Simulation summary

* tetragonal SrPbAlNbO6 in P42/mmc: HSE06 calculated smallest valence-to-conduction band separation at the same k-point 3.89 eV, calculated electronic band gap E_g with SOC included 3.60 eV
* hexagonal PbTaS2 in P63/mmc: phonons alone in r2SCAN, at 300 K electron λ_mfp (300 K, r2SCAN) 13.5 nm
* rhombohedral RhBO3 in R-3c: evGW0 from r2SCAN evGW0 direct band gap 3.11 eV
* rhombohedral rubidium tantalate in R-3: r²SCAN static relative permittivity 9.3 [lab value: RbTaO3 (Pm-3m): static permittivity = 1500 (300 K, LCR meter)]
* monoclinic Ca5Si2N6 in C2/m: r²SCAN maximum eigenvalue of the hole effective-mass tensor 6.05 mₑ, splitting between the top two valence bands at the VBM 0.19 eV, minimum vertical separation between the two lowest conduction bands near the CBM 0.08 eV, minimum splitting between the top two valence bands near the VBM 0.03 eV, splitting between the spin-up and spin-down conduction band minima 0.00 eV, absolute VBM offset between spin channels 0.00 eV
* trigonal NaLiZn2P2 in P-3m1: r2SCAN+rVV10 net spin moment 0.00 Bohr magnetons per atom
* tetragonal YCoBN in P4/nmm: PBEsol with the coupling to phonons electronic heat capacity coefficient γ_el 2.70 mJ/(mol K²)
* monoclinic bismuth orthoniobate in Cc: r2SCAN+rVV10 net spin moment 0.00 Bohr magnetons per atom
* MgCdPtO4 in Imma: r²SCAN V/N 12.2 Å3/atom
* rhombohedral Ba2TeI2 in R-3m: r2SCAN+rVV10 (remark: without LO-TO splitting) highest-frequency Γ mode without LO–TO splitting 121 cm⁻¹
* hexagonal Pb2NbMoS4 in P-6m2: r2SCAN, from the optical spectrum Drude plasma frequency 4.76 eV
* cubic Cs6Te2ClF in Fm-3m: HSE06 calculated band gap 2.70 eV